Calculated properties

According to MACE-MPA-0 (machine-learned potential), Fe₂PtMn₂Ni₂ (C2/m) has a volume of 12 Å³/atom.
At the MACE-MPA-0 (machine-learned potential) level, CaZnCdWO₆ (R3) shows a volume of 13 Å³/atom.
At the rVV10 level, C₈H₈Br₄ (P2₁/c) (pressure: 1.5 GPa) shows a volume of 12 Å³/atom. When C8H8Br4 (P21/c) at ambient pressure is measured, the volume is 13.40 Å³/atom (173 K, diffraction).
According to EAM (force field), Cu4Al (P213) (+1% biaxial strain in the (001) plane) has a volume of 13 Å³/atom.
According to DFT (r2SCAN), Pb6Hg2TeSSe6 (I4mm) has a volume of 29 Å³/atom.
At the DFT (PBEsol) level, In2AlP2As (P3m1) (+0.8% biaxial strain in the (0001) plane) shows a volume of 25 Å³/atom.
At the DFT (PBEsol) level, Zn3S2Se (R3m) shows a volume of 20 Å³/atom.
At the PET-OMat-S (machine-learned potential) level, Ba₂AgCu₄Sb₃ (P4̄m2) shows a volume of 23 Å³/atom.
At the PET-OMat-S (machine-learned potential) level, Ta₂GaGe (P6₃/mmc) shows a volume of 18 Å³/atom.
At the mBEEF level, Y2C3 (I-43d) (-2% uniaxial strain along [110]) shows a volume of 14 Å³/atom.
According to DFT (PBEsol), Ag2Ge3 (P63/mmc) has a volume of 20 Å³/atom.
At the DFT (r2SCAN) level, La₄RhAu₂In (R3̄m) (pressure: 1.5 GPa) shows a volume of 26 Å³/atom.
According to DFT (PBEsol), Ag₃CuRu₂ (Amm2) (-0.75% (001) biaxial strain) has a volume of 15 Å³/atom.
At the SCAN+rVV10 level, GaVO₄ (P2/c) shows a volume of 10 Å³/atom.
At the r²SCAN+D3(BJ) level, C6H12N2S4 (P-1) (at 1 GPa) shows a volume of 10 Å³/atom.
At the DFT (r2SCAN) level, InGa₄Al₂Sb₇ (R3m) (-4.5% (0001) biaxial strain) shows a volume of 28 Å³/atom.